Computed values

## KHBr<sub>2</sub> (R-3m, #166)
r2SCAN results
atomic volume: 36.4 Å3/atom

## GeTe2 (P21/c), at 6 GPa
HSE12 results
theoretical bandgap energy: 0.00 eV
measured: GeTe2 (cubic): optical gap = 0.7 eV (film, annealed at 200 °C, crystallised, some Te-Te bonds, Tauc plot)

## Pt2Mo-type Ni<sub>2</sub>Mo (Immm, #71)
r2SCAN results
remark: without LO-TO splitting
highest phonon wavenumber at q = 0 (without LO–TO splitting): 258 1/cm

## Ge<sub>4</sub>As<sub>3</sub>PSe<sub>4</sub> (P1, #1)
r2SCAN+D3(BJ) results
theoretical density: 4.860 g/cm³
⟨d<sub>NN</sub>⟩: 2.387 Å
lattice parameter a: 6.071 Å
cell parameter along the b axis: 7.609 Å
unit cell dimension c: 7.736 Å
average distance between As and its 3 nearest neighbours: 2.461 Å

## Y<sub>4</sub>N<sub>3</sub> (Pm-3m, #221)
PBEsol results
density of states within about 0.2 eV of the Fermi energy: 0.359 states/eV per atom

## CaLa2Ga3 (P4/mmm)
BLYP results
theoretical bandgap energy: 0.00 eV

## Ni<sub>2</sub>CuMo (I4/mmm, #139)
HISS results
atomic volume: 11.7 Å3/atom

## Mg3Cd2ZnTe6 (P-4m2)
PBEsol results
remark: without LO-TO splitting
highest phonon wavenumber at q = 0 (without LO–TO splitting): 284 1/cm

## ordered Al<sub>0.25</sub>Ga<sub>0.75</sub>P<sub>0.5</sub>Sb<sub>0.5</sub> (C2, #5), (100) in-plane biaxial strain of -2%
CAM-B3LYP results
theoretical direct gap E<sub>g</sub>,dir: 4.395 eV

## NiMo<sub>3</sub> (Cmmm, #65)
PBEsol results
Voigt-Reuss-Hill Poisson ratio ν<sub>VRH</sub>: 0.338
v<sub>L</sub> (polycrystal): 6.237 km/s
speed of sound (shear waves, polycrystal): 3.086 km/s
Debye temperature (elastic): 426.9 K

## Ni<sub>2</sub>Si (Fm-3m, #225)
RPA@r2SCAN results
ΔH<sub>f</sub>: -0.27 eV per atom
measured: Ni2Si (anti-PbCl2 type, low-temperature form, Pnma): formation enthalpy = -132 kJ/mol (298 K)

## ordered In<sub>0.5</sub>Al<sub>0.5</sub>P<sub>0.5</sub>As<sub>0.5</sub> (Pmm2, #25)
PET-OMAD-S (machine-learned potential) results
atomic volume: 24.0 Å3/atom

## AgAlO2 (Pna21)
LDA results
atomic volume: 12.1 Å3/atom
measured: volume = 12.73 Å³/atom (diffraction)

## SnCuBa (P6<sub>3</sub>/mmc, #194)
PBEsol results
in-plane ρλ product: 11.43 10⁻¹⁶ Ω m²
c-axis resistivity–mean free path product: 49.85 10⁻¹⁶ Ω m²
Voigt-Reuss-Hill Poisson ratio ν<sub>VRH</sub>: 0.330
v<sub>L</sub> (polycrystal): 3.347 km/s
speed of sound (shear waves, polycrystal): 1.687 km/s
Debye temperature (elastic): 183.5 K

## ordered LuBr<sub>0.5</sub>Cl<sub>0.5</sub>I<sub>2</sub> (Pm, #6)
r2SCAN+D3(BJ) results
theoretical density: 5.646 g/cm³
⟨d<sub>NN</sub>⟩: 2.898 Å
lattice parameter a: 8.062 Å
cell parameter along the b axis: 3.900 Å
unit cell dimension c: 9.710 Å
β angle of the conventional unit cell: 110.4 degrees

## Pb<sub>7</sub>S<sub>5</sub>Se<sub>2</sub> (R-3m, #166)
HSE06 results
remark: doubtful
m<sub>e</sub>*: 0.16 mₑ

## In<sub>4</sub>Rh<sub>3</sub> (R-3m, #166)
HISS results
theoretical bandgap energy: 0.00 eV

## ordered PbBeS<sub>0.5</sub>Se<sub>1.5</sub> (P3m1, #156)
PBEsol results
remark: without LO-TO splitting
highest phonon wavenumber at q = 0 (without LO–TO splitting): 459 1/cm

## Cu<sub>8</sub>Ru (I4/mmm, #139)
OFR2 results
remark: doubtful: it includes the strain energy of another functional's geometry
ΔH<sub>f</sub>: 0.14 eV per atom

## L21 Co<sub>2</sub>MnSi
PBEsol+DMFT results
maximum PM-phase persistent d-shell moment: 3.302 μ_B
maximum short-time (τ = 0) d-shell moment: 3.502 μ_B

## ordered KAl<sub>0.5</sub>In<sub>0.5</sub>O<sub>2</sub> (P2/m, #10)
MVS results
m<sub>e</sub>*: 0.37 mₑ

## CuNb<sub>4</sub>Sc (P4/mmm, #123), at the lattice parameters of ScZr<sub>4</sub>Cu
r2SCAN+SOC results
density of states within about 0.2 eV of the Fermi energy: 1.551 states/eV per atom

## ordered RhZn<sub>0.5</sub>Mg<sub>0.5</sub> (P4/mmm, #123)
MACE-MPA-0 (machine-learned potential) results
Hill shear modulus: 67.18 GPa
Hill Young's modulus E<sub>H</sub>: 171.1 GPa
c<sub>11</sub>: 187.9 GPa
c<sub>12</sub>: 95.62 GPa
c<sub>13</sub>: 93.74 GPa
c<sub>33</sub>: 192.2 GPa

## AlMo<sub>4</sub>TiC<sub>2</sub> (P-6m2, #187)
r2SCAN+SOC results
atomic volume: 13.5 Å3/atom